Formula & Space group & Case & Functional & Remark & Average volume per atom [Å³/atom] & measured \\
\hline
ReRh2 & Cmcm & - & vdW-DF-cx & - & 13.8 & - \\
CrB-type yttrium monosilicide & - & - & r2SCAN & - & 21.7 & - \\
LiNbO3-type ZnTiO3 & R3c & -4.5% uniaxial strain along [0001] & rigid-ion Morse (force field) & - & 9.9 & - \\
NbRh3 & Pm-3m & - & HSE06 & - & 14.2 & volume 14.43 Å³/atom (diffraction) \\
chalcopyrite copper indium diselenide & - & - & r2SCAN & - & 24.6 & volume 24.30 Å³/atom (293 K, diffraction) \\
Hf4CB3 & P4/mmm & - & LDA & - & 13.1 & - \\
MoCuAl4 & I4/mmm & - & OFR2 & - & 17.3 & - \\
Ga2AlB2N5 & Imm2 & at 2 gigapascals & optB88-vdW & - & 9.0 & - \\
BaYCuS3 & Cmcm & - & HSE06 & - & 23.2 & - \\
8H-silicon carbide & P6_3mc & at 2 gigapascals & GFN1-xTB (tight binding) & - & 11.2 & SiC (8-layer polytype, P63mc) at ambient pressure: volume 10.34 Å³/atom (diffraction) \\
rock-salt ZnTe & Fm-3m & - & rVV10 & - & 24.9 & ZnTe (F-43m): volume 28.22 Å³/atom (diffraction) \\
EuMn2Sb2 & P3m1 & - & PBEsol & doubtful & 24.5 & EuMn2Sb2 (P-3m1): volume 27.71 Å³/atom (diffraction) \\